Computed values

Compound & Space group & Case & Functional & Remark & Result & lab value \\
\hline
VRh3 & Pm-3m & +0.8% biaxial strain in the (001) plane & vdW-DF-C09 & - & cell volume per atom 13 A^3/atom & unstrained VRh3 (Pm-3m): volume = 13.55 Å³/atom (diffraction) \\
triclinic Na₂Sb₂TeSe₃ & P1 & - & SCAN & doubtful: it includes the strain energy of another functional's geometry & formation energy -0.6 eV per atom & - \\